compound & symmetry & case & theory & remark & result & observed \\
\hline
In₂GaAs₃ & I-4m2 & (100)-oriented surface, 8.4 Å film & PBE+D3(BJ) & doubtful: it includes the strain energy of another functional's geometry & surface formation energy 0.7 J/m² & - \\
Ga₂TeSe & P-6m2 & - & HSE06@PBE & - & calculated largest energy gap near the Fermi level 0.799 eV; calculated occupied-unoccupied gap 0.799 eV & GaTe0.5Se0.5 (alloy, monoclinic, C2/m): band gap 1.8 eV (nanostructure, photoluminescence) \\
Bi₃SbTe₆ & Pm & - & PBE+D3(BJ) & - & formation enthalpy -0.2 eV atom⁻¹ & - \\
FeRu₃ & P6₃/mmc & (0001)-oriented surface, 10.4 Å film & PET-OMat-S (machine-learned potential) & - & surface formation energy 2.4 J/m² & - \\
PtNiSi2 & P4mm & (110) surface, 9.2 Å film & PBEsol & doubtful: the cells may differ in a second way, such as a distortion that only some of them made, so their differences needn't come from the stated change & surface formation energy 0.9 J/m² & - \\
InN & F-43m & (110) surface, 8.9 Å film & PBE & - & electron affinity (EA) 4.7 eV & InN (P63mc): electron affinity 5.8 eV (approximate) \\
WCrP₂ & P3m1 & - & WC & - & density of states within about 0.4 eV of the Fermi energy 0.568 states/eV per atom & - \\
Na₄Ag₄SeSTe₂ & I4mm & - & WC & doubtful: it includes the strain energy of another functional's geometry & mixing energy relative to Na₂Ag₂SeTe and Na₂Ag₂STe in the P4mm structure 0.547 meV per atom & - \\
ZrCuSiAs & P4/nmm & (100) surface, 9.1 Å film & r2SCAN & - & calculated bandgap 0.0 eV & - \\
Mo2S3Te & Cm & sheet, 2 layers & PBE+D3(BJ) & - & electron affinity (EA) 4.0 eV & - \\
Y₃Sc₄N₇ & R3m & C(N) center (site 4 of 7), 4.76% C & PBE & doubtful & total spin magnetic moment of the cell 0.205 Bohr magnetons; largest single-site spin moment (m_max) 0.043 Bohr magnetons & - \\
GeSi₂ & I-4m2 & Ge(Si)× center (next to 4 Si), 30-atom cell & PBE & - & mean radial displacement of the defect's first coordination shell (positive outward) 0.045 Å; displacement d_max of the most displaced host atom 0.045 Å & - \\
MoNiSi & - & (110) film, about 10 Å thick (on the ordered crystal's own axes) & r2SCAN & - & magnetization M 0.4 μ_B/atom & - \\
SiO2 & Ima2 & N substituting for O (site 3 of 3), 4.17% N & PBEsol & - & total spin magnetic moment of the cell 1 Bohr magnetons; largest single-site spin moment (m_max) 0.527 Bohr magnetons & - \\
KHgAs & P63/mmc & Ga substituting for Hg, 1 in 8 & r2SCAN & doubtful: the moment doesn't fit the electron count, so bands are partly filled on this k-mesh & calculated occupied-unoccupied gap 0.000 eV & - \\
Bi₂Sb₂Se₃Te₃ & Cm & sheet, 1 layer & RPBE+D3 & doubtful: it includes the strain energy of another functional's geometry & formation enthalpy -0.2 eV atom⁻¹ & - \\
Al₈AsPSb₆ & Amm2 & - & r2SCAN & - & effective mass of electrons 0.24 m0 & - \\
Cd2HgZnS4 & Amm2 & - & PBEsol & doubtful & static dielectric constant κ 13 & - \\
TiHfCN & P4/mmm & N(C)× center, under -1% of biaxial strain in the (001) plane (on the ordered crystal's own axes), 32-atom cell & PBE & - & density of states within about 0.4 eV of the Fermi energy 0.284 states/eV per atom & - \\
diamond cubic Si & Fd-3m & neutral Si vacancy, 54-atom cell & PBE & - & mean radial displacement of the defect's first coordination shell (positive outward) -0.099 Å; displacement d_max of the most displaced host atom 0.099 Å & - \\
Bi₂O₂Se (bismuth oxyselenide) & I4/mmm & (101)-oriented surface, 11.1 Å film & HSE06@PBE & - & electron affinity (EA) 3.0 eV & - \\
AgCu₂Sn & Cmcm & (001)-oriented surface, 4.4 Å film & PBEsol & - & density of states within about 0.2 eV of the Fermi energy 0.515 states/eV per atom & - \\
Ga₂AsBi & R3m & (11-20)-oriented surface, 8.4 Å film & revPBE & doubtful: it includes the strain energy of another functional's geometry & surface formation energy 0.2 J/m² & - \\
high-temperature clinoenstatite (MgSiO3) & C2/c & - & r2SCAN+rVV10 & doubtful: it includes the strain energy of another functional's geometry & formation enthalpy -3.2 eV atom⁻¹ & MgSiO3 (enstatite, Pbca): formation enthalpy -1550 kJ/mol (298 K) \\
MoW₂SeS₅ & - & sheet & PBE & doubtful & VBM depth below vacuum 5.5 eV & - \\
CdZnAl₄O₈ & Cm & V(Al)× center (site 2 of 4), 28-atom cell & PBEsol & - & mean radial displacement of the defect's first coordination shell (positive outward) 0.243 Å; displacement d_max of the most displaced host atom 0.309 Å & - \\
LiTi2O4 & I41/amd & Fe substituting for Li, 1 in 4 & PBE & - & density of states within about 0.4 eV of the Fermi energy 0.514 states/eV per atom; electron spin polarization in an energy window around EF -15.64 %; total spin magnetic moment of the cell 4.458 Bohr magnetons; largest single-site spin moment (m_max) 3.277 Bohr magnetons & - \\
In3P2As & P3m1 & neutral In interstitial, 24-atom cell, from the pure elements & rev-vdW-DF2 & doubtful: it includes the strain energy of another functional's geometry & formation energy E_f 2.8 eV & - \\
vanadium aluminum carbide MAX phase & - & Mo(V) center, 1 in 16 & r2SCAN & - & density of states within about 0.4 eV of the Fermi energy 0.527 states/eV per atom & - \\
PbFCl-type zirconium oxysulfide & - & Oᵢ× center, 24-atom cell & r2SCAN & - & displacement d_max of the most displaced host atom 0.493 Å & - \\
HfZrTi₂Se₈ & P2/m & As(Se) center (site 3 of 4), 1 in 16 & LDA & doubtful: it includes the strain energy of another functional's geometry & ΔE_sub 1.7 eV & - \\
cubic Ag2O & Pn-3m & (111) surface, 8.3 Å film & HSE06 & - & calculated lowest direct band-gap energy E_dir 1.482 eV & bulk Ag2O (Pn-3m): band gap 1.2 eV (approximate value) \\